| Crystal | Symmetry | measured | Method | Computed least direct gap [eV] |
|---|---|---|---|---|
| F2Hg3S2 | #199 | - | HSE06 | 3.38 |
| chalcopyrite BCuS2 | - | band gap = 3.61 eV (powder, UV-Vis diffuse reflectance) | HSE06 | 2.74 |